Calculated properties

crystal & symmetry & system & theory & remark & result & measured \\
\hline
wurtzite-derived magnesium germanium nitride & - & - & r²SCAN+rVV10 & - & mass per unit volume 4.44 g/cm^3; ΔE vs. competing phases -258 meV per atom; E_coh per atom 4.66 eV atom⁻¹ & density = 4.41 g/cm³ (X-ray density, X-ray powder diffraction) \\
orthorhombic zinc tin nitride (1 1 0) surface & Pna21 & - & r²SCAN+rVV10 & - & work function 5.13 eV & ZnSnN2 (Pna21): work function = 4.04 eV (film, (001) face, UPS) \\
Ca3Ag3SiP2 & P-62m & - & r²SCAN & - & G 42 GPa; modulus of elasticity in tension 105 GPa & - \\
ordered Bi2Te2.5S0.5 & Cm & - & r²SCAN & - & ε_elec from r2SCAN 22.24 & - \\
Mg2O4Zr & C2/m & Ag interstitial & r²SCAN, against HSE06's band edges & - & donor energy level below the bottom of the conduction band 1.00 eV; acceptor level above the VBM 4.57 eV; deepest defect level measured from the nearest band edge 1.43 eV & - \\
Pr4Sb3Se & P2/c & (121) surface & r²SCAN & - & surface energy γ 0.54 J m-2 & - \\
N2ScZr2 & Immm & - & r²SCAN & - & net magnetization 0.00 μB per atom & - \\
GaN5O14 & I-4 & - & r²SCAN & - & ε_elec from r2SCAN 2.27 & - \\
VPt3 & Pm-3m & (111) surface & the study of adsorption in BEEF-vdW (on RPBE's structures) & - & BEEF-vdW ensemble spread of the H* binding energy 0.10 eV; BEEF-vdW ensemble spread of the O* binding energy 0.27 eV; Bayesian error estimate (BEEF-vdW) for the difference in hydrogen and oxygen adsorption energies 0.33 eV & - \\
AgHgO4V & C2 & - & r²SCAN & - & formation energy per atom -1.43 eV atom⁻¹ & - \\
BrCrTe & Pmmn & - & HSE06 & - & calculated energy band gap 0.00 eV & - \\
Tc4Ti3U & Pmmm & - & r²SCAN & - & G 65 GPa; modulus of elasticity in tension 177 GPa & - \\
TiTaC2 & R-3m & dilute N solute & r²SCAN & - & solution energy of N on the C site -2.24 eV; enthalpy of solution of N substituting for C at the solubility limit 0.35 eV; volume change per N atom substituting for C -1.0 Å^3 & - \\
Ag17AsPt9 & R3m & - & r²SCAN & - & net magnetization 0.00 μB per atom & - \\
Ba8IrO2 & C2/m & - & r²SCAN+rVV10 & the magnetic order is undecided & largest local moment 0.03 μB; magnetization 0.02 T; abs((N_↑ − N_↓)/(N_↑ + N_↓)) at EF 6 % & - \\
monoclinic IrO3Sr (1 1 1) surface & - & - & r²SCAN & - & surface energy γ 1.10 J m-2 & - \\
defect chalcopyrite zinc aluminum selenide (1 0 1) surface & - & - & r²SCAN+rVV10 & - & surface energy γ 0.77 J m-2 & - \\
HfTaC2 & R-3m & (10-14) surface & RPA, on RPBE's structures & - & CO adsorption energy (RPA) -0.54 eV & - \\
Bi2In2Sn & C2/m & - & r²SCAN+rVV10 & - & net magnetization 0.00 μB per atom & - \\
KMoO6V & Pnma & - & HSE06 & - & calculated energy band gap 4.43 eV & - \\
AgBiPtS2 (0 1 0) surface & Cmc21 & - & r²SCAN & - & work function 5.01 eV & - \\
AlCuSe4Zn2 & I-42m & - & HSE06 & - & calculated energy band gap 2.30 eV & - \\
Bi3InO6 & Cmc21 & (130) surface & r²SCAN+rVV10 & about 0.8 eV more on a face of like energy & electron affinity (semilocal DFT) 3.04 eV; semilocal IP 5.51 eV & - \\
Sr2Mg5Ag5 & Pmmm & - & r²SCAN+rVV10 & 39% if the elements aren't told apart & largest {hkl} Wulff area fraction 27 % & - \\
CoLa6Pb2 (1 1 1) surface & Fm-3m & non-spin-polarized & r²SCAN & - & work function 2.68 eV & - \\
AgK (0001) surface & R-3m & - & RPBE & - & DFT-RPBE adsorption energy E_ads of H 0.194 eV; CO adsorption energy (RPBE) -0.15 eV; relative adsorption energy Ead(H) − Ead(CO) at the RPBE level 0.34 eV & - \\
Ir2Si (0 1 3) surface & Pnma & - & GGA-PBEsol & - & surface energy γ 2.27 J m-2 & - \\
Mn3As2 & C2/m & - & r²SCAN & - & K0 66 GPa & - \\
ZnGaAlS4 & I-4 & (102) surface & r²SCAN+rVV10 & - & surface energy γ 0.85 J m-2 & - \\
MgGa2SiN4 & I-42m & - & r²SCAN & - & formation energy per atom -0.98 eV atom⁻¹ & - \\
Fe3Ir13 & Im-3m & ion: Ir, by: vacancy, directions: 1 & r²SCAN (on a learned potential's structures, which DFT didn't relax again where its forces were small, with any size correction from that potential's own relaxations) & - & migration energy for vacancy-mediated Ir diffusion along the most favorable pathway 2.08 eV & - \\
GaLa4Pt3 (0 0 1) surface & Pmm2 & - & RPA, on RPBE's structures & - & CO adsorption energy (RPA) -0.83 eV & - \\